DFT results

Mg3CdSSeTe2 in Cm, at 4 GPa
functional: TASK
calculated minimum direct band gap: 3.291 eV

monoclinic ordered LiSn₀.₅Ge₀.₅SeS in Cm
functional: DFT-r2SCAN
calculated VBM–CBM gap: 2.0 eV

tetragonal Cr-Mn-Ni compound CrMn₂Ni in P4/mmm, -0.75% [100] uniaxial strain
functional: optPBE-vdW
remark: doubtful
total magnetic moment per atom: 1.1 Bohr magnetons per atom

Ag2Al2STeSe2 in C2, +1% biaxial strain in the (001) plane
functional: DFT-r2SCAN
static dielectric constant κ: 9

beta-Ga₂O₃ in C2/m, +2% (001) biaxial strain
functional: TASK
calculated minimum direct band gap: 3.827 eV
expt.: unstrained Ga2O3 (β, C2/m): smallest direct gap 4.9 eV (ARPES)

orthorhombic ordered Mg₀.₄Cd₀.₄Hg₀.₂S in Imm2
functional: DFT-HSE06
calculated minimum direct band gap: 2.517 eV

rhombohedral francium osmium fluoride (FrOsF₆) in R3̄
functional: HISS
softest optical mode frequency at q = 0 (negative if unstable): 19.27 cm^-1

K2CdSiO4 in I-4
functional: DFT-PBEsol
remark: without LO-TO splitting
highest optical phonon frequency at Γ: 856 cm^-1

Ga4Al3PAs6 in R3m, -1.5% uniaxial strain along [0001]
functional: DFT-HSE06
softest optical mode frequency at q = 0 (negative if unstable): 39.02 cm^-1

RhAsO4 in Cmmm, on the lattice of RhSbO4
functional: PBEsol+DMFT
calculated VBM–CBM gap: 0.0 eV

trigonal lead rhenium oxide (PbRe₂O₆) in P3̄1m
functional: DFT-HSE06
total magnetic moment per atom: 0.4 Bohr magnetons per atom

monoclinic Sn₂Si₃C₃ in Pm, -0.5% (100) biaxial strain
functional: DFT-r2SCAN
volume per atom: 15 Å^3/atom

tetragonal Ta-V-Nb-Ru compound TaVNbRu in P4mm
functional: optB88-vdW
heat of formation: -0.2 eV atom⁻¹

Ba2LiO3 in Immm
functional: DFT-PBEsol
remark: without LO-TO splitting
highest optical phonon frequency at Γ: 432 cm^-1

tetragonal Li-Sc-Pd compound LiScPd₂ in P4/mmm
functional: PET-OMAD-S (machine-learned potential)
bulk modulus B: 103 GPa

BaPdAu2 in R-3m
functional: DFT-HSE06
remark: without LO-TO splitting
highest optical phonon frequency at Γ: 164 cm^-1

MgBiO3 in R-3, -2% biaxial strain in the (10-10) plane
functional: DFT-HSE06
softest optical mode frequency at q = 0 (negative if unstable): 99.71 cm^-1

cubic rubidium sodium phosphide (RbNa₂P) in Fm3̄m
functional: MACE-MPA-0 (machine-learned potential)
softest optical mode frequency at q = 0 (negative if unstable): 100.5 cm^-1

tetragonal NaBVO₄ in I4̄
functional: DFT-r2SCAN
volume per atom: 12 Å^3/atom

orthorhombic silver tin antimonide (AgSnSb₂) in Cmmm
functional: DFT-HSE06
calculated VBM–CBM gap: 0.0 eV

orthorhombic Pd-Sn compound PdSn in Cmcm
functional: DFT-PBEsol
volume per atom: 19 Å^3/atom
expt.: PdSn (Pnma): volume 18.74 Å³/atom (diffraction)

orthorhombic Sr-Ca-Pt-Ga compound SrCaPt₂Ga in Imm2
functional: optB88-vdW
density of electronic states g(E) within roughly 0.2 eV on either side of the Fermi level: 0.400 states/eV per atom

Sc2PdAu in Fm-3m
functional: rSCAN
density of electronic states g(E) within roughly 0.2 eV on either side of the Fermi level: 0.689 states/eV per atom
average band velocity magnitude at E_F: 5.736 10⁵ m/s

Ba2MgO3 in Immm
functional: mBEEF
remark: doubtful
directionally averaged hole effective mass (harmonic mean): 1.620 m_0